Q: What does r2SCAN give for Zn$_2$SiO$_4$-II (temperature: 300)?
A: The lattice contribution to the c-axis thermal conductivity at room temperature from Boltzmann transport theory at the r2SCAN level is 11.12 W/m-K and the ratio of lattice thermal conductivity to coefficient of linear thermal expansion at room temperature (r2SCAN) is 4.65 MW/m.

Q: What does r²SCAN+rVV10 give for MgTe (F-43m) (temperature: 300)?
A: The lattice contribution to the c-axis thermal conductivity at room temperature from Boltzmann transport theory at the r2SCAN level is 15.29 W/m-K.

Task: estimate the r2SCAN result for NaTiWCo$_2$As$_3$ (#156) (temperature: 300).
Answer: lattice contribution to the c-axis thermal conductivity at room temperature from Boltzmann transport theory at the r2SCAN level 1.26 W/m-K

Task: estimate the r2SCAN result for Be$_4$TeSe$_3$ (#215) (temperature: 300).
Answer: lattice contribution to the c-axis thermal conductivity at room temperature from Boltzmann transport theory at the r2SCAN level 46.94 W/m-K

Q: What does r²SCAN+rVV10 give for CsNdO$_2$ (#194) (temperature: 300)?
A: The lattice contribution to the c-axis thermal conductivity at room temperature from Boltzmann transport theory at the r2SCAN level is 4.41 W/m-K.

Task: estimate the r2SCAN result for MgH$_2$ (#162) (temperature: 300).
Answer: lattice contribution to the c-axis thermal conductivity at room temperature from Boltzmann transport theory at the r2SCAN level 19.77 W/m-K and relative increase in r²SCAN κ$_{lat}$ at room temperature on removing phonon-isotope scattering 12.4 %

Task: estimate the r²SCAN+rVV10 result for TlCuZrSe3 (Cmcm) (temperature: 300).
Answer: lattice contribution to the c-axis thermal conductivity at room temperature from Boltzmann transport theory at the r2SCAN level 1.43 W/m-K
In the lab, TlCuZrSe3 (Cmcm) shows a thermal conductivity of 0.88 W/(m K) (295 K).

Q: What does r2SCAN give for Li$_2$CuSb (#216) (temperature: 300)?
A: The lattice contribution to the c-axis thermal conductivity at room temperature from Boltzmann transport theory at the r2SCAN level is 3.90 W/m-K.

Task: estimate the r²SCAN+rVV10 result for Bi$_2$MgTe$_4$ (#166).
Answer: lattice contribution to the c-axis thermal conductivity at room temperature from Boltzmann transport theory at the r2SCAN level 0.63 W/m-K, phonon mean-free-path at a normalised accumulated thermal conductivity of 0.5 at room temperature (Peierls–Boltzmann equation, r²SCAN) 17.8 nm, direction-averaged phonon thermal conductivity of the isotopically pure crystal at room temperature from the Boltzmann transport equation with r2SCAN 1.46 W/m-K and four-phonon scattering fraction for heat-carrying modes at room temperature from the Boltzmann transport equation with r2SCAN 9.2 %

Q: What does r2SCAN give for LaSbSiO$_6$ (#149) (temperature: 300)?
A: The lattice contribution to the c-axis thermal conductivity at room temperature from Boltzmann transport theory at the r2SCAN level is 7.60 W/m-K.

Q: What does r2SCAN give for ScIn$_2$Ga$_3$O$_9$ (#185) (temperature: 300)?
A: The lattice contribution to the c-axis thermal conductivity at room temperature from Boltzmann transport theory at the r2SCAN level is 13.06 W/m-K.

Q: What does r²SCAN+rVV10 give for RbGaSnTe$_4$ (#125) (temperature: 300)?
A: The lattice contribution to the c-axis thermal conductivity at room temperature from Boltzmann transport theory at the r2SCAN level is 1.94 W/m-K.

Task: estimate the r²SCAN+rVV10 result for Hg$_2$CdZnSe$_4$ (#82) (temperature: 300).
Answer: lattice contribution to the c-axis thermal conductivity at room temperature from Boltzmann transport theory at the r2SCAN level 0.56 W/m-K

Task: estimate the r2SCAN result for C-type Sc$_2$O$_3$ (temperature: 300).
Answer: lattice contribution to the c-axis thermal conductivity at room temperature from Boltzmann transport theory at the r2SCAN level 14.16 W/m-K
In the lab, it shows a thermal conductivity of 16.5 W/(m K) (295 K).

Task: estimate the r²SCAN+rVV10 result for ZnIn2SnN4 (Pmn21) (temperature: 300, grain: 20).
Answer: lattice contribution to the c-axis thermal conductivity at room temperature from Boltzmann transport theory at the r2SCAN level 49.23 W/m-K

Q: What does r2SCAN give for Y2GeO5 (Pnma) (temperature: 300)?
A: The lattice contribution to the c-axis thermal conductivity at room temperature from Boltzmann transport theory at the r2SCAN level is 6.86 W/m-K.